| crystal | symmetry | case | theory | remark | result | experiment |
|---|---|---|---|---|---|---|
| bismuth oxysulfide (Bi₂O₂S) | P-3m1, #164 | - | RPA@r2SCAN | - | formation energy per atom -1.05 eV atom⁻¹ | - |
| HfTiMoPd | F-43m | - | PBEsol | - | intrinsic resistivity at 300 K 11.1 μΩ·cm | - |
| Rb₃BAs₂ | C2/c, #15 | external pressure of 4.5 GPa | PET-MAD-S 1.6 (machine-learned potential) | - | volume per atom 29.2 Å3/atom | Rb3BAs2 (C2/c) at ambient pressure: volume 34.62 Å³/atom (diffraction) |
| BFCl₂ | Cmcm, #63 | - | HSE06+D3 | - | computed E_gap 7.06 eV | - |
| InAl3N2As2 | P3m1 | -0.5% biaxial strain in the (11-20) plane | r2SCAN | - | DOS within ~0.2 eV of E_F 0.051 states/eV per atom; energy relative to the unstrained structure 0.487 meV atom⁻¹; half-trace of the in-plane stress tensor (compression negative) -0.915 GPa | - |
| Rb₂K₂CdSb₂ | R-3m, #166 | - | r2SCAN | - | formation energy per atom -0.55 eV atom⁻¹ | - |
| W3Fe5 | P4/mmm | - | HSE06 | - | computed E_gap 0.00 eV | - |
| Hf₂TaC₃ | I4/mmm, #139 | - | PBEsol | without LO-TO splitting | highest optical phonon frequency at Γ 660 cm^-1 | - |